DFT (LDA) gives Co2KP2 (I4/mmm) a volume of 16.4 Å³/atom.
hybrid DFT (HSE06) gives NNi3Sn (Pm-3m) (remark: doubtful: the k-mesh, or the interpolation on it, may be too coarse) a density of states within about 0.2 eV of the Fermi level of 0.431 states/eV per atom.
hybrid DFT (HSE06) gives CuPt-ordered InAlP2 (R3m) (+1% uniaxial strain along [0001]) a computed band gap of 2.01 eV. Experimentally, Al0.5In0.5P (alloy, F-43m) has a smallest direct gap of 2.69 eV (film, 5 K).
r2SCAN+D3(BJ) predicts that GaPSSi (P3m1) has a volume of 21.0 Å³/atom.
DFT (PBEsol) predicts that Hg3Mg3Se5Te (P3m1) has a lowest optical phonon at the zone centre (negative if imaginary) of 15.45 cm⁻¹.
BEEF-vdW gives CdPbSn2Te4 (P2/m) (-0.8% uniaxial strain parallel to [001]) a volume of 33.5 Å³/atom.
DFT (r2SCAN) predicts that Zn2Hf2SO5 (P1) has a mean electronic relative permittivity of 4.990 and a long-wavelength refractive index (mean over directions) of 2.234.
DFT (PBEsol) predicts that HfTa2Ti3N6 (P-6m2) has a formation energy of -1.64 eV/atom.